When cubic OsIn$_{31}$P$_{32}$ (space group P$\bar{4}$3m, no. 215) is calculated with r2SCANh, the formation energy is -0.4 eV/atom.
When LiZnN (space group F-43m) is calculated with HSE06, the formation energy is -0.3 eV/atom. In the lab, it shows a formation enthalpy of -137 kJ/mol (powder, high-temperature oxide melt drop solution calorimetry).
We ran HSE06+D3 on Cu2HgIn2S5 (space group C2221) and found that its formation energy is -0.5 eV/atom.
We ran r2SCAN on cubic Ag$_2$MoO$_4$ (space group Fd$\bar{3}$m, no. 227) and found that its formation energy is -1.3 eV/atom. Experiment gives it a formation enthalpy of -840.6 kJ/mol (298.15 K).
When rhombohedral Sr$_7$CaMn$_4$Fe$_4$O$_{24}$ (space group R3m, no. 160) is calculated with r2SCAN+U, the formation energy is -2.4 eV/atom.
We ran r2SCAN on tetragonal ZnIn$_2$SnP$_4$ (space group I$\bar{4}$, no. 82) and found that its formation energy is -0.3 eV/atom.
We ran r2SCAN+D4 on gray As (space group R$\bar{3}$m, no. 166) and found that its formation energy is 0.0 eV/atom. When As (yellow) is measured, the formation enthalpy is 15 kJ/mol, or 0.155 eV/atom (298 K, relative to grey As).
When monoclinic SrPt(PO$_4$)$_2$ (space group C2/m, no. 12) is calculated with r2SCAN+rVV10, the formation energy is -2.2 eV/atom.